crystal & symmetry & case & functional & remark & calculated direct band gap [eV] & measured \\
\hline
iron sulfarsenide (FeAsS) & P2₁/c & - & GGA-PBE & doubtful & 0.847 & band gap 0.78 eV \\
HZO (HfZrO₄) & R-3m & - & HSE06@PBE & - & 5.627 & - \\
In1 O3 Sc1 & P6₃/mmc & (0001)-plane biaxial strain: +1.5%, cell clamped out of plane & GGA-PBEsol & - & 2.162 & - \\
Ge1 N4 Si2 & R3m & ε_biax = +2.4% in the (11-20) plane & HSE06@PBE & - & 3.711 & - \\
monoclinic hafnium dioxide & - & (100)-plane biaxial strain: +3%, cell clamped out of plane & revTPSS & - & 4.154 & unstrained HfO2 (monoclinic, P21/c): smallest direct gap 5.61 eV (powder, 300 K, diffuse reflectance) \\
H1 I1 La2 Se2 & Pmm2 & - & HSE06@PBE & - & 1.307 & - \\
Mo4 S3 Se4 Te1 & Cm & ε_[100] = +3%, uniaxial & r2SCAN+D3(BJ)-ATM & - & 1.216 & - \\
rock-salt cesium chloride & Fm-3m & - & PBE0 & - & 6.837 & CsCl (Pm-3m): band gap 8.3 eV \\
Ga2SeS & - & sheet & DFT-LDA & doubtful: the result may owe much to the strain of another method's geometry & 1.936 & - \\
Zr2SnPtSe8 & - & sheet & rSCAN & - & 0.615 & - \\
Cd3TeO6 & P21/c & +1% biaxial strain in the (001) plane & HSE06@PBE & - & 2.109 & - \\
S2 Se1 Zn3 & P3m1 & ε_biax = +1.2% in the (0001) plane & HSE06@PBE & - & 2.538 & - \\
Cd2 Se1 Te1 & P3m1 & - & PBE0 & - & 1.450 & - \\
magnesium silicon nitride (MgSiN₂) & R3m & - & GW (G0W0@PBEsol) & - & 3.135 & MgSiN2 (Pna21): smallest direct gap 6.35 eV (film, optical transmittance) \\
Al3 B1 Ga2 N6 & P3m1 & - & GGA-PBE & - & 2.837 & - \\
Al1 In1 Mg1 O4 & R3m & - & HSE06+D4 & - & 4.263 & - \\
Ga1 In1 P2 & P3m1 & - & vdW-DF & - & 0.224 & Ga1 In1 P2 (alloy, F-43m): band gap 1.9 eV (295 K) \\
cubic PbHfO3 & Pm-3m & - & PBE+U & - & 2.482 & PbHfO3 (perovskite, Pbam): band gap 3.4 eV (optical measurement) \\
cubic MgPb₂TeO₆ & - & - & HSE & - & 4.003 & - \\
Cd4 Mg1 O5 & Cm & - & DFT-LDA & doubtful: the gap is so narrow that the bands may be crossed or inverted & 0.079 & - \\
K2SrH2Br2 & P4/mmm & on the lattice of K2CaH2Br2 & HSE03 & - & 3.695 & - \\
α-cristobalite SiO2 & P41212 & -2% uniaxial strain along [001] & HSE06@PBE & - & 7.439 & unstrained SiO2 (P42/mnm): optical gap 8.75 eV (single crystal, 290 K, optical absorption threshold) \\
Al3AsSb2 & P3m1 & +1.5% shear strain between [0001] and [1-100] & HSE06@PBE & - & 1.049 & - \\
Hf1 O8 Sn2 Zr1 & P-4m2 & - & GGA-PBE & - & 3.381 & - \\